First-principles data

Q: What does r²SCAN give for Sr₃Cu₂RuO₉ (P-3m1)?
A: The elastic stiffness C11 is 263 GPa, the elastic stiffness C12 is 108 GPa, the elastic stiffness C13 is 96.6 GPa, the elastic stiffness C33 is 268 GPa, the elastic stiffness C44 is 69.7 GPa and the elastic stiffness C14 is 13.7 GPa.

Q: What does r2SCAN+rVV10 give for In₃SiF₇ (Cm)?
A: The pressure derivative of the band gap is -203 meV/GPa, the theoretical volume deformation potential of the band gap aV is 4.81 eV, the theoretical aV (lowest direct gap) is 4.61 eV and the K is 23.7 GPa.

Q: What does r²SCAN give for Mg₂Au₂Zn (P4/mbm)?
A: The imaginary part of the dielectric constant due to interband transitions at 3 eV is 3.6 and the imaginary part of the dielectric constant due to interband transitions at 5 eV is 2.8.

Q: What does r²SCAN give for FePd₆Ag (P4/mmm)?
A: The average volume of iron atoms by Bader partitioning is 10.6 Å3, the average volume of palladium atoms by Bader partitioning is 15.6 Å3 and the average volume of silver atoms by Bader partitioning is 15.1 Å3.

Task: estimate the r²SCAN result for TiVS₃ (P2₁/m).
Answer: magnitude of CQ(V) 3.28 MHz and highest ν_NQR(V) 0.656 MHz

Task: estimate the r²SCAN result for Hf₄O (Fdd2).
Answer: real part of the dielectric constant at a wavelength of 633 nm 5.7 and dielectric loss factor ε″ at 633 nm wavelength 22

Task: estimate the r²SCAN result for VNiIr₂ (R-3m).
Answer: product of resistivity and electron mean free path along the least favourable axis 16.7 ×10⁻¹⁶ Ω m² and current spin polarisation P 10 %

Q: What does r2SCAN+rVV10 give for Cs₂Ho₂HfS₆ (C2/m)?
A: The electron effective mass m* is 0.64 m_0.

Q: What does r²SCAN give for Ag3SF (C2/m)?
A: The K is 37.7 GPa.

Task: estimate the r²SCAN result for GdThPd₂ (Amm2).
Answer: first-neighbor distance r(Gd–Pd) 2.98 Å, minimum Pd–Pd interatomic distance 3.00 Å and first-neighbor distance r(Th–Pd) 3.00 Å

Q: What does r²SCAN give for Nb₂Mn₃Fe (C2)?
A: The mean atoms-in-molecules (AIM) charge on Nb is 0.72 e, the mean atoms-in-molecules (AIM) charge on Mn is -0.27 e and the mean atoms-in-molecules (AIM) charge on Fe is -0.63 e.

Q: What does r2SCAN+rVV10 give for C₈H₁₀Br₂Cl₄N₆O₂Pd (P-1)?
A: The elastic stiffness C11 is 19.4 GPa, the elastic stiffness C12 is 10.3 GPa, the elastic stiffness C13 is 9.9 GPa, the elastic stiffness C22 is 43.9 GPa, the elastic stiffness C23 is 15.4 GPa and the elastic stiffness C33 is 40.9 GPa.

Q: What does r²SCAN give for ScAm₆O₁₂ (R-3)?
A: The magnetization M is 1.74 Bohr magnetons per atom.

Task: estimate the r²SCAN result for MgCo₄As₂ (P4₂/mnm).
Answer: atomic volume 13.3 Å^3/atom

Q: What does r2SCAN with spin–orbit coupling give for CsAgPdBr₆ (P312)?
A: The magnitude of the valence-band spin splitting is 21 meV and the energy separation of the spin-split conduction bands is 1 meV.

As measured, C6H8AgBF4N4 (P-1) has a volume of 11.35 Å³/atom (293 K, diffraction).
Task: estimate the r2SCAN+rVV10 result for C₆H₈AgBF₄N₄ (P-1).
Answer: atomic volume 10.1 Å^3/atom